Crystal & Symmetry & Case & Functional & Remark & Result & observed \\
\hline
B2CO & I-42d & at 2.5 GPa & DD-RSH-CAM & - & calculated bandgap energy 5.05 eV & - \\
orthorhombic LuTaO$_{4}$ & Cmc2$_{1}$, orthorhombic & - & SevenNet-l3i5 (machine-learned potential) & - & volume 13.4 Å³ per atom & LuTaO4 (P2/c): volume 11.92 Å³/atom (diffraction) \\
monoclinic AgAuNi$_{10}$ & C2/m, monoclinic & - & vdW-DF-cx & - & net spin moment 0.44 μB per atom & - \\
NbPt2Cu & Pmmm & - & DFT-PBEsol & - & ΔH$_{f}$ -0.50 eV per atom & - \\
tetragonal Ti$_{2}$VAg & P4$_{2}$/mmc, tetragonal & - & PET-MAD-S 1.6 (machine-learned potential) & - & ΔH$_{f}$ 0.16 eV per atom & - \\
rhombohedral B$_{7}$P$_{2}$Bi$_{3}$Sb$_{2}$ & R3m, rhombohedral & pressure: 5 GPa & DFT-PBEsol & without LO-TO splitting & highest-frequency Γ mode without LO–TO splitting 780 1/cm & - \\
rhombohedral KNaSe$_{6}$At$_{2}$ & R3, rhombohedral & - & DFT-HSE06 & without LO-TO splitting & highest-frequency Γ mode without LO–TO splitting 281 1/cm & - \\
InAl3P2Sb2 & Cm & - & DFT-r2SCAN & - & electron effective mass 0.31 m_e & - \\
trigonal InAl$_{2}$NP$_{2}$ & P3m1, trigonal & - & DFT-r2SCAN & - & electron effective mass 0.13 m_e & - \\
rhombohedral Pb$_{2}$BiI & R$\bar{3}$m, rhombohedral & - & SCAN0 & - & calculated E$_{g}$ (direct) 0.515 eV & - \\
cubic MgYAuAg & F$\bar{4}$3m, cubic & - & DFT-r2SCAN & - & B$_{0}$ 83 GPa & - \\
orthorhombic Ag$_{2}$InGaO$_{4}$ & Pnnm, orthorhombic & - & DFT-PBEsol & doubtful & Tr(κ$_{L}$)/3 at 300 K 11.46 W/mK; orientation-averaged phonon thermal conductivity at 300 K for isotopically pure material 11.52 W/mK & - \\
orthorhombic MgTe & Pmmn, orthorhombic & - & DFT (LDA) & - & volume 34.5 Å³ per atom & MgTe (P63mc): volume 32.42 Å³/atom (diffraction) \\
tetragonal AgInTe$_{2}$ & I$\bar{4}$2d, tetragonal & pressure: 1 GPa & DFT-PBEsol & - & volume 32.3 Å³ per atom & AgInTe2 (I-42d) at ambient pressure: volume 33.02 Å³/atom (diffraction) \\
tetragonal SrPt$_{3}$Ga$_{4}$ & P4/mmm, tetragonal & - & DFT-PBEsol & - & lattice constant a 4.244 angstrom; unit-cell parameter c 8.348 angstrom; ρ$_{calc}$ 10.51 g cm⁻³; mean NN distance 2.628 angstrom & - \\
cubic BaSrFeTaO$_{6}$ & F$\bar{4}$3m, cubic & - & DFT-r2SCAN & not the ground state & volume 13.0 Å³ per atom & - \\